Calculated properties

At the HSE06, as a correction to r2SCAN+rVV10 level, Cu2CdSiTe2Se2(100) surface (C2, no. 5) shows an ionization potential from the HSE06 hybrid functional of 5.03 eV and a depth of the HSE06 conduction band edge below the vacuum level at the most stable surface of 3.67 eV.
At the HSE06, with r2SCAN's spin-orbit correction level, Pb7Ti12SnO32 (Cm, no. 8) (wavelength: 450, thickness: 1000, diameter: 30, bias: 2, gap: HSE06, bands: semilocal) shows a calculated absorber energy bandgap (Eg) in the photodiode of 2.60 eV.
At the r2SCAN+rVV10 level, Ba3Bi4 (Cmcm, no. 63) shows a volumetric mass density of 7.54 g/cm³, an energy above the lowest-energy combination of other phases of 14 meV atom⁻¹, an E_coh of 3.39 eV per atom and a DOS at EF of 0.22 per eV per atom.
At the r2SCAN+U ΔSCF, scaled to measurement level, γ-Ba4Ta2O9 (P63/m, no. 176) shows an estimated E_abs (Ce³⁺, lowest 4f→5d) of 3.22 eV.
At the r2SCANh level, TlMg16Ga7P8N32 (Cm, no. 8) shows an average volume per atom of 11.1 Å³ per atom.
At the r2SCAN, against HSE06's band edges level, O vacancy in LaAsO4 (I41/a) shows an oxygen-vacancy donor ionization energy (EC − ED) of 3.78 eV and a deepest defect level measured from the nearest band edge of 2.49 eV.
According to HSE06+D3, AgHg2InTe4 (I-42m, no. 121) has a calculated smallest direct gap of 0.58 eV, a calculated Eg^SOC of 0.31 eV, a volumetric mass density of 7.16 g/cm³ and an energy above the lowest-energy combination of other phases of 5 meV atom⁻¹.
According to r2SCAN+rVV10, Pb3Bi2Te6 (R-3m) has a rigidity modulus of 22 GPa and a Young's modulus (Y) of 54 GPa.
At the HSE06 level, 9R perovskite BaSiO3 shows a calculated smallest direct gap of 5.59 eV and a calculated Eg^SOC of 5.32 eV.
At the HSE06 level, ZnAs2 (P43212, no. 96) shows a calculated smallest direct gap of 1.77 eV, a calculated Eg^SOC of 1.74 eV, a volumetric mass density of 5.03 g/cm³ and an energy above the lowest-energy combination of other phases of -85 meV atom⁻¹. Experiment gives ZnAs2 (P21/c) a band gap of 0.9 eV (298 K) and a band gap of 1.05 eV (a direct gap, at an unstated temperature, from exciton absorption spectra). Experiment gives ZnAs2 (monoclinic, P21/c) a density of 4.94 g/cm³.
At the a hydrogen-like model (on r2SCAN's band mass) level, interstitial calcium (Ca_i) in Ba3Sr4O7 (Immm, no. 71) (remark: a hydrogen-like estimate) shows a donor ionisation energy EC − ED calculated with DD-RSH-CAM of 0.01 eV and a DD-RSH-CAM depth of the defect's deepest level from the nearer band edge of 0.02 eV.
At the PBEsol level, BaNi3Si2 (P63/mmc) shows a calculated bandgap of 0.00 eV.
At the r2SCAN+rVV10 level, Mg3Pd2Ga9 (Immm, no. 71) shows a volumetric mass density of 6.43 g/cm³, an E_coh of 3.26 eV per atom and a DOS at EF of 0.224 per eV per atom.
According to PBEsol, Cu2ZrSn (P63/mmc, no. 194) has a formation energy per atom of -0.33 eV per atom.
At the r2SCAN+rVV10, against HSE06's band edges level, a manganese substitutional on silicon (Mn_Si) in Ag2SiSe3 (Cmc21, no. 36) shows an acceptor ionization energy ΔEA from the valence band edge of 0.52 eV, a deepest defect level measured from the nearest band edge of 0.52 eV, a defect PL peak position of 0.82 eV and a classical capture barrier height in the configuration coordinate diagram of 1.18 eV.
At the r2SCAN's bands with HSE06's correction to the gap (with spin-orbit coupling) level, KAlSb4 (Pnma, no. 62) (temperature: 300, doping: 20) shows a calculated CBM − VBM energy difference with spin-orbit interaction (negative for overlap) of 0.64 eV.